Mg4InGaBi2N8 [Pm] by r2SCAN -> volume 14.1 Å³ per atom
Ge2CdS2Te [P3m1] by r2SCAN -> volume 23.3 Å³ per atom
CaSrSi [F-43m] by PBEsol -> volume 32.8 Å³ per atom [expt.: CaSrSi (Pnma): volume = 30.63 Å³/atom (diffraction)]
Ta2CuPdAl2 [C2/m] by PBEsol -> volume 14.7 Å³ per atom
InAlSb2 [R3m] by HSE06 -> volume 32.1 Å³ per atom
Fr2MnI2Cl4 [I4/mmm], -1% biaxial strain in the (001) plane by PBEsol -> volume 32.2 Å³ per atom
Ta4SnC2As [P-6m2] by HSE06 -> volume 14.8 Å³ per atom
BaVN2 [P4/nmm] by HSE06 -> volume 15.1 Å³ per atom
AuGaTe2 [P1] by HSE06+D3(BJ) -> volume 25.5 Å³ per atom
BaCaBiF [P4/nmm] by r2SCAN -> volume 30.6 Å³ per atom
Zr3Al3Si2C4 [P-3m1] by PBEsol -> volume 13.4 Å³ per atom
Ca2Al2S5 [Ima2] by HSE06 -> volume 21.1 Å³ per atom
MgSc2Ni [P4/mmm] by MACE-MPA-0 (machine-learned potential) -> volume 19.8 Å³ per atom
In2As [P63/mmc] by PBEsol -> volume 23.1 Å³ per atom
La4Se3SCl4 [Pm] by PBEsol -> volume 23.9 Å³ per atom
TaMoRu3Ir3 [P-6m2] by OFR2 -> volume 14.3 Å³ per atom
Sc3Sb2 [R-3m] by HISS -> volume 25.7 Å³ per atom
B4AsP3 [P-43m] by PBEsol -> volume 12.0 Å³ per atom
BeO [I4/m], +4.5% biaxial strain in the (001) plane by r2SCAN -> volume 8.6 Å³ per atom [expt.: unstrained BeO (P63mc): volume = 6.90 Å³/atom (diffraction)]
Zn4SSe2Te [R3m] by r2SCAN -> volume 23.3 Å³ per atom
Y2Ti2SiGe [Imma] by PBEsol -> volume 20.1 Å³ per atom
Sc3Ir3Rh3AlGa2 [Imm2] by r2SCAN+SOC -> volume 14.9 Å³ per atom
Cu2ZnSnS2Te2 [Fmm2], under an applied pressure of 8 GPa by HSE06 -> volume 21.9 Å³ per atom
Rb2BeO2 [I4/mmm] by HSE06 -> volume 21.2 Å³ per atom
scandium monosulfide (ScS) [P-6m2] by PBEsol -> volume 17.5 Å³ per atom [expt.: ScS (Fm-3m): volume = 17.23 Å³/atom (diffraction)]
NiAs-type PtSn [P63/mmc], ε_biax = -0.75% in the (0001) plane by SG4 -> volume 19.7 Å³ per atom [expt.: unstrained PtSn (P63/mmc): volume = 19.81 Å³/atom (diffraction)]
MgZnCd2Te4 [Cm], ε_biax = -1.5% in the (010) plane by r2SCAN -> volume 32.6 Å³ per atom
Lu2NBi [P4/nmm] by MACE-MPA-0 (machine-learned potential) -> volume 22.1 Å³ per atom
Ga2S2Te [Cc], +3% [100] uniaxial strain by PET-MAD-S 1.6 (machine-learned potential) -> volume 26.3 Å³ per atom
LaMn2AlGaC [P4mm] by LDA -> volume 14.2 Å³ per atom
WCo2 [Fd-3m] by SevenNet-0 (machine-learned potential) -> volume 12.2 Å³ per atom
NbCoPdSi2 [I-4m2] by HSE06 (remark: doubtful) -> volume 14.1 Å³ per atom